Q: What does r²SCAN give for Cu2HgS3SeSn in Cm, #8 (remark: may be too low, without LO-TO splitting)?
A: The highest lattice vibrational frequency is 339 cm⁻¹.

Q: What does r²SCAN give for Rb2NaRhF6 in Fm-3m?
A: The highest lattice vibrational frequency is 566 cm⁻¹, the maximum longitudinal phonon frequency at the Gamma point is 566 cm⁻¹, the DOS-weighted average phonon frequency ω_av is 233 cm⁻¹, the Θ_D from the first moment of the phonon DOS is 446 K, the width of the largest phonon bandgap is 207 cm⁻¹ and the zero-point vibrational energy (ZPVE) is 43.3 meV/atom.

Q: What does r²SCAN give for Sn3SbF9 in Pbcm?
A: The highest lattice vibrational frequency is 578 cm⁻¹, the maximum longitudinal phonon frequency at the Gamma point is 578 cm⁻¹, the DOS-weighted average phonon frequency ω_av is 204 cm⁻¹, the Θ_D from the first moment of the phonon DOS is 391 K, the width of the largest phonon bandgap is 41 cm⁻¹ and the zero-point vibrational energy (ZPVE) is 37.9 meV/atom.

Q: What does r²SCAN give for BiCd2O6Sb in R3, #146?
A: The highest lattice vibrational frequency is 660 cm⁻¹, the DOS-weighted average phonon frequency ω_av is 291 cm⁻¹, the Θ_D from the first moment of the phonon DOS is 558 K, the width of the largest phonon bandgap is 21 cm⁻¹, the zero-point vibrational energy (ZPVE) is 54.1 meV/atom and the specific isochoric heat capacity c_v at T = 298 K is 0.315 J/(g K).

Q: What does r²SCAN give for lanthanum stannate in Fd-3m, #227?
A: The highest lattice vibrational frequency is 703 cm⁻¹, the DOS-weighted average phonon frequency ω_av is 324 cm⁻¹, the Θ_D from the first moment of the phonon DOS is 621 K, the width of the largest phonon bandgap is 57 cm⁻¹, the zero-point vibrational energy (ZPVE) is 60.2 meV/atom and the specific isochoric heat capacity c_v at T = 298 K is 0.349 J/(g K).

Q: What does r²SCAN give for FeGe in C2/m?
A: The highest lattice vibrational frequency is 306 cm⁻¹, the DOS-weighted average phonon frequency ω_av is 181 cm⁻¹, the Θ_D from the first moment of the phonon DOS is 348 K, the width of the largest phonon bandgap is 0 cm⁻¹, the zero-point vibrational energy (ZPVE) is 33.7 meV/atom and the specific isochoric heat capacity c_v at T = 298 K is 0.362 J/(g K).
When FeGe (cubic B20, P213) is measured, the Debye temperature is 390 K (single crystal, calorimetric, low-temperature specific heat).

Task: estimate the r²SCAN result for SrZnV2O7 in P21/c.
Answer: highest lattice vibrational frequency 994 cm⁻¹, maximum longitudinal phonon frequency at the Gamma point 989 cm⁻¹, DOS-weighted average phonon frequency ω_av 376 cm⁻¹, Θ_D from the first moment of the phonon DOS 721 K, width of the largest phonon bandgap 124 cm⁻¹ and zero-point vibrational energy (ZPVE) 69.9 meV/atom

Task: estimate the r²SCAN result for CaY4S7 in Cm.
Answer: highest lattice vibrational frequency 363 cm⁻¹, maximum longitudinal phonon frequency at the Gamma point 363 cm⁻¹, DOS-weighted average phonon frequency ω_av 195 cm⁻¹, Θ_D from the first moment of the phonon DOS 374 K, width of the largest phonon bandgap 0 cm⁻¹ and zero-point vibrational energy (ZPVE) 36.3 meV/atom

Q: What does r²SCAN give for KBePO4 in Pna21?
A: The highest lattice vibrational frequency is 1257 cm⁻¹, the maximum longitudinal phonon frequency at the Gamma point is 1257 cm⁻¹, the DOS-weighted average phonon frequency ω_av is 507 cm⁻¹, the Θ_D from the first moment of the phonon DOS is 973 K, the width of the largest phonon bandgap is 205 cm⁻¹ and the zero-point vibrational energy (ZPVE) is 94.4 meV/atom.

Task: estimate the r2SCAN+U result for CoNiO6Y2 in P2_1/c, #14.
Answer: highest lattice vibrational frequency 659 cm⁻¹, maximum longitudinal phonon frequency at the Gamma point 659 cm⁻¹, DOS-weighted average phonon frequency ω_av 351 cm⁻¹, Θ_D from the first moment of the phonon DOS 674 K, width of the largest phonon bandgap 0 cm⁻¹ and zero-point vibrational energy (ZPVE) 65.3 meV/atom

Q: What does r2SCAN+rVV10 give for CuMnRbTe2 in I-4m2, #119?
A: The highest lattice vibrational frequency is 215 cm⁻¹, the maximum longitudinal phonon frequency at the Gamma point is 215 cm⁻¹, the DOS-weighted average phonon frequency ω_av is 104 cm⁻¹, the Θ_D from the first moment of the phonon DOS is 200 K, the width of the largest phonon bandgap is 52 cm⁻¹ and the zero-point vibrational energy (ZPVE) is 19.4 meV/atom.

Q: What does r²SCAN give for O6PtSr2Zn in R-3, #148 (remark: may be too low, without LO-TO splitting)?
A: The highest lattice vibrational frequency is 711 cm⁻¹.